Calculated properties

In experiments on undoped TiO2 (I41/amd), the optical gap is 3.2 eV (the edge, not the first allowed direct transition, at room temperature, by optical absorption). GGA-PBEsol predicts that a fluorine-for-oxygen substitution in anatase TiO2 (I41/amd) (+2.4% biaxial strain in the (001) plane, 1/20 doping) has a calculated widest gap near the Fermi level of 2.051 eV and a calculated gap between filled and empty levels of 0.000 eV. Experiment gives CdGa2O4 (Fd-3m) a band gap of 3.5 eV (powder, diffuse reflectance). r²SCAN gives CdGa2O4 spinel a calculated band gap of 2.28 eV. GGA-PBE predicts that a (110)-oriented orthorhombic HfTaSi surface (Fmmm) (slab thickness = 8.9 Å) has a surface energy of 2.38 J/m2. When AlTaO4 (C2/m) is measured, the volume is 11.73 Å³/atom (diffraction). SevenNet-l3i5 (machine-learned potential) predicts that tetragonal AlTaO4 (I41md) has a volume of 10.6 Å³/atom. vdW-DF-cx predicts that the neutral potassium vacancy in trigonal K2GeF6 (P-3) (27-atom host supercell, chemical potentials taken from the elemental phases) (remark: doubtful: it includes the strain energy of another functional's geometry) has a formation energy of 7.61 eV. In experiments on TlBr (Fm-3m), a = 6.56 Å (film). In experiments on TlBr (cubic, Pm-3m), the density is 7.55 g/cm³. GGA-PBE gives rock-salt TlBr (Fm-3m) a lattice constant a of 6.755 Å, a density of 6.127 g/cm³, a mean distance to the nearest neighbour of 3.377 Å and a shortest distance between two atoms of 3.377 Å. GGA-PBE gives tetragonal In2GaP3 (I-4m2) (remark: doubtful: it includes the strain energy of another functional's geometry) a formation energy of -0.26 eV/atom. r²SCAN predicts that monoclinic YScAlN3 (C2/c) has a bulk modulus of 194 GPa.